Simulation summary

At the DFT-HSE06 level, SrNiZnGa [R3m, #160] shows an elastic constant C13 of 17.76 GPa, an elastic constant C33 of 86.86 GPa, an elastic constant C44 of 9.00 GPa, a Poisson's ratio (Hill average) of 0.320, a longitudinal speed of sound in a polycrystal of 3.947 km/s and a transverse speed of sound in a polycrystal of 2.031 km/s.
According to DFT-r2SCAN, Ba2InAsO6 [Fm-3m, #225] has a volume of 13.2 Å³ per atom.
At the AK13 level, Al7InO12 [Pm, #6] shows a hole mass (harmonic mean over directions) of 3.860 m_e.
According to PET-OMAD-S+D3(BJ) (machine-learned potential), BeZn4SeTe4 [Imm2, #44] (biaxial ε∥ = -1.5%, (001) plane) has a volume of 24.3 Å³ per atom.
At the DFT-PBEsol level, SrPbSSe [R3m, #160] (remark: without LO-TO splitting) shows a highest zone-center phonon frequency of 203 cm⁻¹.
At the rev-vdW-DF2 level, GaBNAs [P-6m2, #187] shows a bulk modulus of 69 GPa.
According to PET-OMat-S (machine-learned potential), AlPdAu6 [I4/mmm, #139] (at the lattice parameters of MgPdAu6) (remark: without LO-TO splitting) has a highest zone-center phonon frequency of 187 cm⁻¹.
At the DFT-HSE06 level, ScMo2B4 [Immm, #71] (remark: without LO-TO splitting) shows a highest zone-center phonon frequency of 745 cm⁻¹.
At the DFT-HSE06 level, MgZn2S3 [P3m1, #156] shows a volume of 20.9 Å³ per atom.
According to DFT-HSE06, ZrNb3C2N2 [P3m1] has a density of states within about 0.2 eV of the Fermi level of 0.470 states/eV per atom.
According to DFT-HSE06, Cd3HgSSe2Te [Cm] has a calculated band gap of 1.10 eV.
According to DFT (LDA), ZrGa2Si [P4/mmm, #123] (at the lattice parameters of ZrGa2Al) has a calculated band gap of 0.00 eV.
According to DFT-r2SCAN, NbGaF6 [P312, #149] (biaxial ε∥ = -0.8%, (0001) plane) (remark: doubtful: it relaxed to a cell whose proportions differ from the given one's by over 8%) has a volume of 17.5 Å³ per atom.
According to HISS, KNi2Se2 [I4/mmm] (at 8 GPa) (remark: doubtful: it relaxed to a cell whose proportions differ from the given one's by over 8%) has a volume of 17.4 Å³ per atom. When KNi2Se2 (I4/mmm) at ambient pressure is measured, the volume is 20.49 Å³/atom (300 K, diffraction).
According to DFT-r2SCAN, double perovskite NaLa2TaO6 ([100] axis strained uniaxially by +2%) has a lowest optical phonon at the zone centre (negative if imaginary) of 59.08 cm⁻¹, a mean electronic relative permittivity of 4.198 and a long-wavelength refractive index (mean over directions) of 2.049.
According to rev-vdW-DF2, copper diselenide [P63/mmc, #194] has a density of states within about 0.2 eV of the Fermi level of 0.538 states/eV per atom.
According to DFT-PBEsol, SrO3 [Aea2] has a bulk modulus of 64 GPa.
According to HSE06+D3(BJ), PtSe2Br6 [P-1] has a calculated band gap of 2.49 eV.
At the DFT-PBEsol level, Al3As2Sb [P3m1, #156] (biaxial ε∥ = +1%, (0001) plane) (remark: without LO-TO splitting) shows a highest zone-center phonon frequency of 363 cm⁻¹.
At the MS0 level, CuNi3 [Fmmm, #69] shows a net magnetic moment of 0.52 μB per atom.
According to DFT-HSE06, Ga6PAs4Sb [P3m1, #156] has a volume of 23.5 Å³ per atom.
At the HSE03 level, Mg2Sc2Cu [I4/mmm, #139] shows a calculated band gap of 0.00 eV.
At the DFT-r2SCAN level, Zn6SnO8 [Fm-3m, #225] shows a mean electron effective mass of 0.23 electron masses.
According to PET-OMat-S (machine-learned potential), Sr2LaTaSe6 [R-3] has a lowest optical phonon at the zone centre (negative if imaginary) of 28.94 cm⁻¹.